DFT results

compound; symmetry; observed; theory; result
cubic strontium stannate; #221; -; DFT-PBE; "shear modulus (Hill average) 87.73 GPa; Young's modulus (Hill average) 218.2 GPa; elastic constant C11 275.4 GPa; elastic constant C12 75.19 GPa; elastic constant C44 80.34 GPa"
trigonal SSeSn3Te; #156; -; PET-MAD-S 1.6 (machine-learned potential); "shear modulus (Hill average) 16.22 GPa; Young's modulus (Hill average) 41.24 GPa; elastic constant C11 70.87 GPa; elastic constant C12 23.62 GPa; elastic constant C13 23.66 GPa; elastic constant C33 25.81 GPa"
cubic cobalt; #225; "Young's modulus 199.7 GPa (β (fcc), 298 K), C11 225 GPa (298 K), C12 160 GPa (298 K), C44 92 GPa (298 K); Co (P63/mmc): shear modulus 78.5 GPa (298 K)"; MEAM (force field); "shear modulus (Hill average) 88.48 GPa; Young's modulus (Hill average) 230.6 GPa; elastic constant C11 279.9 GPa; elastic constant C12 152.3 GPa; elastic constant C44 110.2 GPa"
orthorhombic zinc tin nitride; #46; -; PET-OMAD-S (machine-learned potential); "shear modulus (Hill average) 62.42 GPa; Young's modulus (Hill average) 162.9 GPa; highest zone-centre vibration of the computed cell 631.4 cm⁻¹; energy relative to the R3m order -46.23 meV/atom"